CsPdO6Br (P312)
functional: r2SCAN
volume: 16.5 Å³ per atom

As3CoLa2Rh4 (P-4m2)
functional: PBEsol
energy of formation: -0.83 eV per atom

alpha-Fe2O3 (R-3c), under 5 GPa
functional: HSE12s
remark: doubtful: the result may owe much to the strain of another method's geometry
largest spin moment on one atom: 1.029 μB
experiment: Fe2O3 (R-3c) at ambient pressure: ordered moment = 4.22 μB (for Fe)

AlCa2O6Sb (Fm-3m)
functional: PBE0@PBE
computed band gap: 5.30 eV

Al2FePd (P4/mmm), same cell size and shape as FeNiAl2
functional: PBEsol+SOC
density of states within about 0.2 eV of the Fermi level: 0.250 states/eV per atom

NbPt (Pnma)
functional: HISS
volume: 16.3 Å³ per atom

GaGeMn (P4/nmm)
functional: SOGGA
computed band gap: 0.00 eV

AlMgNi2 (P4/mmm)
functional: MACE-MPA-0 (machine-learned potential)
shear modulus (Hill average): 52.24 GPa
Young's modulus (Hill average): 135.6 GPa
elastic constant C11: 152.4 GPa
elastic constant C12: 91.92 GPa
elastic constant C13: 96.53 GPa
elastic constant C33: 134.8 GPa

CuMoTi6 (Pmmm)
functional: rev-vdW-DF2
density of states within about 0.2 eV of the Fermi level: 1.307 states/eV per atom

Co2Fe3Zn3 (R3m), under 3 GPa
functional: PBEsol
net moment: 1.03 μB per atom

V3W5 (Im-3m), +2.4% uniaxial strain along [111]
functional: MS-B86bl
density of states within about 0.2 eV of the Fermi level: 0.552 states/eV per atom

FeRh4Sn2Zn (P4/mmm)
functional: HSE12
remark: not the ground state
density of states within about 0.2 eV of the Fermi level: 0.281 states/eV per atom
spin polarisation near the Fermi level: -39.25 %
largest spin moment on one atom: 3.730 μB

Co3Cu2Pt2 (C2/m)
functional: EAM (force field)
shear modulus (Hill average): 53.65 GPa
Young's modulus (Hill average): 146.3 GPa
Poisson's ratio (Hill average): 0.363
longitudinal speed of sound in a polycrystal: 4.276 km/s
transverse speed of sound in a polycrystal: 1.981 km/s
elastic Debye temperature: 289.8 K

As2CdSi (Amm2)
functional: PBEsol
energy of formation: 0.04 eV per atom
experiment: As2CdSi (I-42d): formation enthalpy = -74.5 kJ/mol

Ir2RuSi5Ti (P3m1), same cell size and shape as TiRuNi2Si5
functional: MS2
density of states within about 0.2 eV of the Fermi level: 0.480 states/eV per atom

KZnP (P-6m2), on the lattice of RbZnP
functional: HSE06
bulk modulus: 30 GPa

GeS4Se6Sn4 (P3m1), +3.6% [0001] uniaxial strain
functional: HSE06+D3
volume: 25.4 Å³ per atom

GaAs (Cmcm), on the lattice of InAs
functional: WC
density of states within about 0.4 eV of the Fermi level: 0.437 states/eV per atom

CuGa2In2O8Zn (Pm), +1% [010] uniaxial strain
functional: PBEsol
volume: 11.7 Å³ per atom

Pt2Ni3Pb4 (P3m1), at 3 GPa
functional: mBEEF
density of states within about 0.2 eV of the Fermi level: 0.485 states/eV per atom

FeGe2Mn (P4/mmm)
functional: OFR2
remark: doubtful
net moment: 0.19 μB per atom

Ni5Zn (Cmmm)
functional: PET-OMat-S (machine-learned potential)
volume: 11.1 Å³ per atom

Eu4Sb2O (I4/mmm), +2.4% biaxial strain in the (001) plane
functional: r2SCAN
net moment: 4.00 μB per atom

Al2Br3FH2 (P3m1)
functional: HSE06+D3
volume: 15.7 Å³ per atom